Computed values

compound	symmetry	system	method	remark	result	observed
CdMgZn2Se4	P-42m	-	HSE06@PBE	-	calculated VBM–CBM gap 2.1 eV	-
ZrMoS4	P-6m2	-2.4% equibiaxial strain in (0001)	LDA	doubtful	D(E) averaged from about 0.2 eV below to about 0.2 eV above E_F 0.167 states/eV per atom	-
LiPF4	P-43m	-	PET-MAD-S 1.6 (machine-learned potential)	-	lowest zone-centre optic mode frequency (negative when imaginary) -238.8 cm^-1	-
MgGaAlSe4	I-4	under 4 GPa pressure	PBEsol	-	calculated minimum vertical band gap 2.223 eV	-
antimony(III) oxyfluoride	P21/c	-	HSE06@PBE	-	calculated minimum vertical band gap 4.009 eV	-
MnO	R-3m	-	r2SCAN	-	calculated VBM–CBM gap 1.7 eV	MnO (Fm-3m): band gap 4.1 eV (powder, O K-edge x-ray emission and absorption)
tetradymite-type Sb2SeTe2	R-3m	-0.8% biaxial strain in the (0001) plane	r2SCAN+D3(BJ)	-	calculated minimum vertical band gap 0.225 eV	unstrained Sb2SeTe2 (R-3m): band gap 0.34 eV (296 K, optical transmission)
CuGaZn	Pmmm	-	PBEsol	-	atomic volume 16 Å³ per atom	-
Y2TlP3	P-6m2	-	r2SCAN	doubtful: it includes the strain energy of another functional's geometry	formation energy per atom -0.9 eV/atom	-
NbSeTe	-	nanosheet	WC	-	D(E) averaged from about 0.2 eV below to about 0.2 eV above E_F 0.938 states/eV per atom	-
ScGaO3	R3c	-	MACE-MPA-0 (machine-learned potential)	-	atomic volume 11 Å³ per atom	-
tausonite (STO)	-	uniaxial strain ∥ [110]: +2%, transverse dimensions constant	PBEsol	without LO-TO splitting	maximum zone-center phonon frequency (no LO-TO splitting) 522 cm^-1	unstrained SrTiO3 (cubic perovskite, Pm-3m): highest zone-centre phonon 546.1 cm⁻¹ (single crystal, 300 K, FTIR reflectivity)